First-principles data

| Crystal | Space group | System | measured | Theory | Remark | Top optical phonon [cm⁻¹] |
|---|---|---|---|---|---|---|
| Y2S3 (yttrium sulfide) | R-3 | - | - | r²SCAN | without LO-TO splitting | 335 |
| ordered Ga0.2Al0.8As | Imm2 | - | - | r²SCAN | without LO-TO splitting | 370 |
| CaBi2O6 (calcium bismuth oxide) | P-31m | under biaxial strain of -1% in the (0001) plane | - | BLYP+D3(BJ) | without LO-TO splitting | 538 |
| GeSi2 | P-3m1 | - | - | r²SCAN | without LO-TO splitting | 496 |
| Ti2PtRhCu2Al2 | P-4m2 | - | - | SevenNet-0 (machine-learned potential) | doubtful: it relaxed to a cell whose proportions differ from the given one's by over 8%; without LO-TO splitting | 262 |
| CaAl2Se4 (calcium aluminum selenide) | I422 | - | - | r2SCAN+D3(BJ)-ATM | without LO-TO splitting | 430 |
| CaYCuSe3 (calcium yttrium copper selenide) | Cmcm | - | - | GGA-PBEsol | without LO-TO splitting | 216 |
| BAl3P3As | Pm | - | - | HSE | without LO-TO splitting | 637 |
| LiInTe2 | P-3m1 | at 4 GPa | - | MACE-MPA-0 (machine-learned potential) | without LO-TO splitting | 264 |
| BaAs2O4 | R-3m | - | - | rVV10 | without LO-TO splitting | 773 |
| SrTiSi2O7 | Cmcm | - | - | r2SCAN+D3(BJ) | without LO-TO splitting | 1260 |
| Cs2AgBiBr6 (cesium silver bismuth bromide) | Fm-3m | - | highest zone-centre phonon 175 cm⁻¹ (single crystal, Raman spectroscopy at 532 nm) | GGA-PBEsol | without LO-TO splitting | 175 |
| Mg-Hf-Pt-Zn compound MgHfPtZn | F-43m | pressurized to 15 GPa | - | WC | without LO-TO splitting | 332 |
| Ge5C | P3m1 | - | - | DFT-LDA | without LO-TO splitting | 645 |
| Ti-Pd-Ag compound Ti3PdAg2 | P4/mmm | - | - | PET-OMat-S (machine-learned potential) | without LO-TO splitting | 220 |
| Hf-Zr-Au compound HfZr2Au | P4/mmm | - | - | r²SCAN | without LO-TO splitting | 172 |